Nb2W3C2N3 (space group Pm) (biaxial ε_∥ = +1%, (010) plane) was studied in PBEsol, where its DOS within ~0.2 eV of E_F equals 0.173 states/eV per atom.

scandium vanadium arsenide (ScVAs2) (space group R-3m) (biaxial ε_∥ = -1.6%, (0001) plane) was studied in PBE, where its DOS within ~0.2 eV of E_F equals 0.939 states/eV per atom, its average electron speed at the Fermi level equals 1.999 10⁵ m/s, its near-E_F spin polarization equals 77.20 % and its highest spin magnetic moment among all atomic sites equals 1.769 μ_B.

NiPd intermetallic (space group P-6m2) was studied in PBE, where its DOS within ~0.2 eV of E_F equals 2.038 states/eV per atom, its near-E_F spin polarization equals -83.40 % and its highest spin magnetic moment among all atomic sites equals 0.866 μ_B.

Mn2Ir3Ni3 intermetallic (space group P4mm) was studied in PBEsol, where its DOS within ~0.2 eV of E_F equals 0.873 states/eV per atom, its near-E_F spin polarization equals 18.42 % and its highest spin magnetic moment among all atomic sites equals 2.729 μ_B.

Within LDA, niobium molybdenum sulfide (NbMoS4) (space group P-6m2) (biaxial ε_∥ = +4.5%, (0001) plane) is found to have a DOS within ~0.2 eV of E_F of 0.496 states/eV per atom.

Within PBE, V4TiCN4 (space group P3m1) is found to have a DOS within ~0.2 eV of E_F of 0.453 states/eV per atom, a near-E_F spin polarization of 6.52 % and a highest spin magnetic moment among all atomic sites of 0.353 μ_B.

Mn2NiCuSb2 (space group R3m) (+1.6% uniaxial strain along [0001]) was studied in r²SCAN, where its DOS within ~0.2 eV of E_F equals 0.188 states/eV per atom, its near-E_F spin polarization equals 69.56 % and its highest spin magnetic moment among all atomic sites equals 4.152 μ_B.

Ag6SnSb (space group Pmm2) (+3% biaxial strain in the (001) plane) was studied in LAK, where its DOS within ~0.2 eV of E_F equals 0.232 states/eV per atom.

Within rev-vdW-DF2, lithium palladium antimonide (LiPd2Sb) (space group Fm-3m) is found to have a DOS within ~0.2 eV of E_F of 0.437 states/eV per atom, an average electron speed at the Fermi level of 7.414 10⁵ m/s, a shear modulus (VRH average) of 23.73 GPa, an E_VRH of 66.13 GPa, an elastic stiffness constant C11 of 113.9 GPa and an elastic stiffness constant C12 of 98.42 GPa.

Ag2PbPAs (space group P4mm) was studied in WC (remark: doubtful), where its DOS within ~0.2 eV of E_F equals 0.434 states/eV per atom.

Within PBEsol+D3(BJ), AuGaSSe (space group Cm) (remark: doubtful) is found to have a DOS within ~0.2 eV of E_F of 0.151 states/eV per atom.

Pb5Si3 (space group P3m1) (at 2 GPa) was studied in PBE, where its DOS within ~0.2 eV of E_F equals 0.462 states/eV per atom.

Within PBE+U, Cr2OSe (space group R-3m) is found to have a DOS within ~0.2 eV of E_F of 0.365 states/eV per atom, an average electron speed at the Fermi level of 3.066 10⁵ m/s, a near-E_F spin polarization of 99.99 % and a highest spin magnetic moment among all atomic sites of 3.859 μ_B.

Ni4Zn intermetallic (space group R-3m) (-1.6% uniaxial strain parallel to [0001]) was studied in PBE, where its DOS within ~0.2 eV of E_F equals 1.404 states/eV per atom, its near-E_F spin polarization equals -62.99 %, its highest spin magnetic moment among all atomic sites equals 0.619 μ_B, its strain energy per atom equals 2.425 meV/atom and its axial stress under uniaxial loading (tensile positive) equals -4.420 GPa.

Within PBEsol, strontium niobium tin oxide (Sr2NbSnO6) (space group I4/m) is found to have a DOS within ~0.2 eV of E_F of 0.185 states/eV per atom.

Within LDA, Ge2SbGaTe5 (space group P3m1) (biaxial ε_∥ = -3%, (0001) plane) (remark: doubtful) is found to have a DOS within ~0.2 eV of E_F of 0.352 states/eV per atom and a strain energy per atom of 12.83 meV/atom.

Within PBEsol, Mn3Fe4Ni (space group C2/m) is found to have a DOS within ~0.2 eV of E_F of 1.323 states/eV per atom, a near-E_F spin polarization of 13.48 % and a highest spin magnetic moment among all atomic sites of 2.295 μ_B.

In experiments on SrFeO3 (Pm-3m), the ordered moment is 2.96 μB (cubic perovskite, single crystal, for Fe, 2 K, single-crystal neutron diffraction). Within PBE, cubic perovskite strontium ferrate(IV) (space group Pm-3m) is found to have a DOS within ~0.2 eV of E_F of 0.216 states/eV per atom, a near-E_F spin polarization of -23.68 %, a highest spin magnetic moment among all atomic sites of 2.779 μ_B, a shear modulus (VRH average) of 93.11 GPa, an E_VRH of 231.2 GPa and an elastic stiffness constant C11 of 253.3 GPa.

Within PW91, cobalt nickel arsenide (CoNiAs2) (space group P-3m1) (-2.4% uniaxial strain parallel to [11-20]) is found to have a DOS within ~0.2 eV of E_F of 0.673 states/eV per atom and an average electron speed at the Fermi level of 4.321 10⁵ m/s.

Within revPBE, AgCu2Ti (space group F-43m) is found to have a DOS within ~0.2 eV of E_F of 0.904 states/eV per atom and an average electron speed at the Fermi level of 2.991 10⁵ m/s.

In2GaP2Sb (space group P3m1) was studied in LDA, where its DOS within ~0.2 eV of E_F equals 0.085 states/eV per atom.

Within r²SCAN, barium copper tin oxide (BaCuSnO4) (space group I4mm) (remark: doubtful) is found to have a DOS within ~0.2 eV of E_F of 0.111 states/eV per atom.

Within PW91, Hf4ZrCN4 (space group R3m) (biaxial ε_∥ = +2%, (0001) plane) is found to have a DOS within ~0.2 eV of E_F of 0.314 states/eV per atom.

In2AlBi3 (space group P3m1) was studied in LDA, where its DOS within ~0.2 eV of E_F equals 0.047 states/eV per atom, its shear modulus (VRH average) equals 19.37 GPa, its E_VRH equals 50.34 GPa, its elastic stiffness constant C11 equals 70.81 GPa, its elastic stiffness constant C12 equals 29.29 GPa and its elastic stiffness constant C13 equals 25.22 GPa.

Within LDA, B32 sodium thallide is found to have a DOS within ~0.2 eV of E_F of 0.287 states/eV per atom and an average electron speed at the Fermi level of 7.404 10⁵ m/s.

As measured, unstrained Pt3Fe (Cu3Au type, Pm-3m) has an ordered moment of 3.3 μB (for Fe, atomically ordered, neutron diffraction). Pt3Fe intermetallic (space group Pm-3m) (lattice fixed to that of Ni3Fe) was studied in PW91, where its DOS within ~0.2 eV of E_F equals 1.091 states/eV per atom, its average electron speed at the Fermi level equals 3.725 10⁵ m/s, its near-E_F spin polarization equals -30.94 % and its highest spin magnetic moment among all atomic sites equals 2.419 μ_B.

Within LAK, Ti4AlC2Sn (space group P-6m2) (+2.25% [11-20]/[0001] shear strain) is found to have a DOS within ~0.2 eV of E_F of 0.321 states/eV per atom.

TbCuIn intermetallic (space group P-62m) (biaxial ε_∥ = -0.75%, (0001) plane) was studied in PBEsol, where its DOS within ~0.2 eV of E_F equals 2.846 states/eV per atom, its near-E_F spin polarization equals -82.05 %, its highest spin magnetic moment among all atomic sites equals 5.901 μ_B, its strain energy per atom equals 0.724 meV/atom and its mean in-plane normal stress in the tension-positive convention equals -0.741 GPa.

Ta5As4 (space group I4/m) (on the lattice of Mo5As4) was studied in SCAN, where its DOS within ~0.2 eV of E_F equals 0.278 states/eV per atom.

GdTiGe (space group I4/mmm) (-3% biaxial strain in the (001) plane, other dimensions held) was studied in PBEsol, where its DOS within ~0.2 eV of E_F equals 0.995 states/eV per atom, its near-E_F spin polarization equals -11.26 %, its highest spin magnetic moment among all atomic sites equals 7.031 μ_B, its strain energy per atom equals 25.34 meV/atom and its mean in-plane normal stress in the tension-positive convention equals -6.608 GPa.

CaAg4Cd2Sn intermetallic (space group R-3m) was studied in LDA, where its DOS within ~0.2 eV of E_F equals 0.345 states/eV per atom.

Within LDA, GdIr3 intermetallic (space group Pm-3m) is found to have a DOS within ~0.2 eV of E_F of 1.013 states/eV per atom, an average electron speed at the Fermi level of 4.467 10⁵ m/s, a near-E_F spin polarization of 7.31 % and a highest spin magnetic moment among all atomic sites of 7.062 μ_B.